{"formula": "rock-salt CrN", "sg": "Fm-3m", "xc": "AM05", "remark": "in its own antiferromagnetic order", "magnetic moment [μB per atom]": 0.00}
{"formula": "LiYF4", "sg": "I41/a", "xc": "r2SCANh", "elastic constant C33 [GPa]": 174, "elastic constant C44 [GPa]": 41.8, "elastic constant C66 [GPa]": 24.1, "experiment": "C33 = 156 GPa (single crystal), C44 = 40.6 GPa (ultrasonic), C66 = 17.7 GPa (single crystal)"}